DFT results

Task: estimate the WC result for the (0001) surface of VAlBi (No. 151) (film thickness 12.1 Å) (remark: doubtful).
Answer: WF 4.05 eV

Task: estimate the DFT-PBEsol result for HgIn (R-3m) (remark: doubtful: the k-mesh, or the interpolation on it, may be too coarse).
Answer: average DOS within approximately ±0.4 eV of the Fermi level 0.383 states/eV per atom

Q: What does revPBE give for the (110) surface of ordered CoGa0.5Al0.5 (No. 123) (film thickness 8.0 Å)?
A: The WF is 4.74 eV.

Q: What does PBEsol+SOC give for a (0001) film of Ti (about 12 Å thick, with Al for the outermost Ti)?
A: The average DOS within approximately ±0.2 eV of the Fermi level is 0.725 states/eV per atom.

Q: What does LAK give for Ag (Fm-3m)?
A: The calculated electronic band gap is 0.00 eV.
Measurements on it find a band gap of 0 eV (a metal, no gap).

Task: estimate the PBE+D3 result for Ge substituting for B (Ge_B) (site 2 of 2) in Al2BAs3 (No. 156) (1 out of 6) (remark: doubtful).
Answer: total magnetization of the cell 0.355 μ_B and largest local magnetic moment (spin contribution) 0.069 μ_B

Task: estimate the rSCAN result for Al6Sb4AsP (C222).
Answer: calculated electronic band gap 1.19 eV

Q: What does DFT (r2SCAN) give for the (100) surface of PtNiGe (No. 59) (film thickness 4.2 Å)?
A: The WF is 4.90 eV.